| Crystal | Space group | Method | Heat of formation [eV/atom] | experiment |
|---|---|---|---|---|
| La₃Sn₅ | Cmcm | GGA-PBE | -0.7 | - |
| CuSbSe2 | Cmc21 | optB86b-vdW | -0.2 | CuSbSe2 (Pnma): formation enthalpy -98.4 kJ/mol (at 298 K, by electromotive force measurements) |
| CsK₂Lu₃O₆ | C2/m | HSE06 | -2.8 | - |
| AuEu | Pnma | r²SCAN | -0.9 | - |
| MgRuZr₂ | P4/mmm | GGA-PBEsol | -0.2 | - |
| Ca₂F₇Lu | P-1 | r²SCAN | -4.3 | - |
| eta carbide (Fe₂C) | - | GGA-PBE | 0.0 | Fe2C (phase not stated): formation enthalpy 20.6 kJ/mol (298 K) |
| CsBi2F7 | Cmmm | r²SCAN | -2.7 | - |
| Na₂S₂O₆ (disodium dithionate) | Fdd2 | r²SCAN | -1.6 | Na2S2O6 (phase not stated): formation enthalpy -399.9 kcal/mol (298 K) |
| IrMgMnO₆ | P312 | r²SCAN | -1.6 | - |
| B₂OsV₂ | P4/mbm | GGA-PBE | -0.6 | - |
| Ba₂CoO₇Si₂ | P-42₁m | r²SCAN | -2.9 | - |
| BaBi₃ClO₅ | Cm | r2SCAN+rVV10 | -1.7 | - |
| Bi2CoO2F4 | Cmce | r2SCAN+rVV10 | -2.1 | - |
| Bi₂Cs₃F₉ | R-3m | r2SCAN+rVV10 | -2.7 | - |
| BaGe₂Pt₂ | P4/nmm | GGA-PBE | -0.8 | - |
| F₃IO₃Pb₂ | Aem2 | r2SCAN+rVV10 | -1.6 | - |
| Hf₂O₂S₄Sn | P-3m1 | r2SCAN+rVV10 | -2.0 | - |
| Cs₂HgPt | P-3m1 | r2SCAN+rVV10 | -0.2 | - |
| CdCo₂Sc₃ | P4/mmm | r²SCAN | -0.3 | - |
| Fe2S3 | Cc | r²SCAN | -0.5 | - |
| MnNa₂NiP₂ | P4/nmm | r²SCAN | -0.6 | - |
| RbCuCoF6 | Cc | r2SCAN+U | -2.3 | - |
| MoN₂ (molybdenum dinitride) | P6₃/mmc | GGA-PBE | -0.3 | - |
| Ge₂Ni₃Pr | P6/mmm | GGA-PBE | -0.5 | - |
| CdNY₃ | Pm-3m | r²SCAN | -1.0 | - |
| cubic indium zinc sulfide | Fd-3m | r²SCAN | -0.8 | - |
| B₂Li₇N₇ | Cm | r²SCAN | -0.7 | - |
| Ba2MgIrO6 | Fm-3m | r²SCAN | -2.3 | - |
| tetragonal YC2 | I4/mmm | r²SCAN | -0.4 | formation enthalpy -90.9 kJ/mol (give or take 0.059, at 298 K, by Knudsen effusion mass spectrometry) |
| Bi₂BrGaO₄ | P4/nbm | r2SCAN+rVV10 | -1.5 | - |
| AsCo₆Ge₂Mn₃ | P-3m1 | r²SCAN | -0.3 | - |